Simulation summary

1. ordered In0.5Ga0.5S, 2D sheet: r²SCAN mean electron effective mass 0.23 m_e
2. Ge5Si3 (space group P3m1), at 6 GPa: Tersoff (force field) volume 20.3 Å³/atom
3. ZrTiS2Se2 (space group Pm, No. 6), biaxially strained by -1.2% in the (100) plane: PBE+D3(BJ) theoretical band gap 0.00 eV
4. Eu3Ge2Si3 (space group P-62c, No. 190): PBE+U net magnetic moment 2.65 μB/atom
5. ScCu2AlO4 (space group P-3m1, No. 164): PBE (remark: without LO-TO splitting) highest zone-center phonon frequency 732 cm-1
6. 2H-aluminum monophosphide, at 4 GPa: LDA theoretical band gap 1.83 eV; vs measured: AlP (F-43m) at ambient pressure: band gap = 2.5 eV (0 K)
7. wurtzite AlN (space group P63mc), -1.5% biaxial strain in the (0001) plane: LDA energy relative to the unstrained cell 6.939 meV/atom, mean in-plane stress, positive in tension -7.430 GPa
8. B6P5As (space group Cm, No. 8): GFN1-xTB (tight binding) lowest optical phonon at the zone centre (negative if imaginary) 162.1 cm⁻¹
9. FeMnNi2 (space group F-43m, No. 216): PBEsol (remark: not the ground state) net magnetic moment 1.71 μB/atom
10. Zn2HfSnO6 (space group R3, No. 146), biaxially strained by -1% in the (0001) plane: PBEsol (remark: doubtful) strain normal to the (0001) plane 0.970 %
11. plumbous chloride (PbCl2), 2D sheet, +4.5% in-plane biaxial strain: HSE06 theoretical band gap 3.92 eV
12. Cd2AlIn3O8 (space group R-3m, No. 166), biaxially strained by +1.2% in the (0001) plane: PBE mean electron effective mass 0.17 m_e
13. 2H-MoTe2 (space group P63/mmc), -2% biaxial strain in the (0001) plane: rev-vdW-DF2 volume 24.6 Å³/atom; vs measured: unstrained MoTe2 (P63/mmc): volume = 24.96 Å³/atom (diffraction)
14. Ca2ScNbO6 (space group P4/mmm, No. 123): rSCAN (remark: doubtful) hole mass (harmonic mean over directions) 1.396 m_e
15. Nb2WMoS8 (space group P3m1, No. 156), biaxially strained by +1% in the (0001) plane: PBE+D3(BJ) volume 18.3 Å³/atom
16. CaLa2TiO6 (space group P21/c, No. 14): PBEsol volume 13.3 Å³/atom
17. Ge3Si (space group R3m): optB86b-vdW volume 22.4 Å³/atom
18. CoNi3Si8 (space group C2/m, No. 12), under uniaxial strain of +2% in the [010] direction: PET-OMat-S (machine-learned potential) volume 13.2 Å³/atom
19. ZrCuSi2 (space group P4/nmm, No. 129): r²SCAN (remark: without LO-TO splitting) highest zone-center phonon frequency 359 cm-1
20. Pt3Hg3Ga2 (space group Pm, No. 6): PBE mean distance from the Ga site to its first shell of neighbours 2.579 Å
21. ordered In0.5Ga0.5P (space group P3m1, No. 156), biaxially strained by -2.4% in the (0001) plane: r²SCAN volume 22.1 Å³/atom
22. CrTiNbN3 (space group P3m1, No. 156): PBE volume 9.7 Å³/atom
23. tungsten triselenide (WSe3) (space group P6/mmm, No. 191), at 8 GPa: SCAN density of states within about 0.4 eV of the Fermi level 0.667 states/eV per atom
24. Ag2NiAlF7 (space group Imma, No. 74): PBE+U net magnetic moment 0.00 μB/atom; vs measured: saturation moment per atom = 0.00755 μB (spontaneous moment, extrapolated to 0 K, magnetisation)
25. HfNbSi2O8 (space group I-4m2, No. 119): MACE-MPA-0 (machine-learned potential) elastic constant C44 93.82 GPa, Poisson's ratio (Hill average) 0.309, longitudinal speed of sound in a polycrystal 7.491 km/s, transverse speed of sound in a polycrystal 3.936 km/s, elastic Debye temperature 589.5 K
26. cubic perovskite CsHgF3: PBE+D4 theoretical smallest direct gap 2.404 eV
27. ordered Ge0.5Sn0.5O2 (space group P312, No. 149): PBE0 theoretical band gap 5.05 eV
28. HgMg3S2Se2 (space group P3m1, No. 156), biaxially strained by -2% in the (11-20) plane: r²SCAN lattice constant a 4.117 Å, lattice constant c 13.23 Å, density 4.152 g/cm³, mean distance to the nearest neighbour 2.483 Å, shortest distance from Hg to its first shell of neighbours 2.550 Å, longest distance from Hg to its first shell of neighbours 2.653 Å
29. Cs2AgScCl6 (space group P4/mmm, No. 123): PBEsol volume 28.3 Å³/atom
30. bct elemental tin (space group I4/mmm, No. 139): PET-OMat-S (machine-learned potential) bulk modulus 49 GPa; vs measured: bulk modulus = 56.65 GPa (body-centered tetragonal, high-pressure phase, extrapolated to zero pressure, diamond anvil XRD)
31. cubic sodium tungsten bronze Na3W4O12 (space group Im-3m, No. 229): PBEsol density of states within about 0.4 eV of the Fermi level 0.171 states/eV per atom
32. ordered Cd0.5Hg0.5Se (space group Pmn21, No. 31): r²SCAN (remark: doubtful: the gap is so narrow that the bands may be crossed or inverted) theoretical smallest direct gap 0.105 eV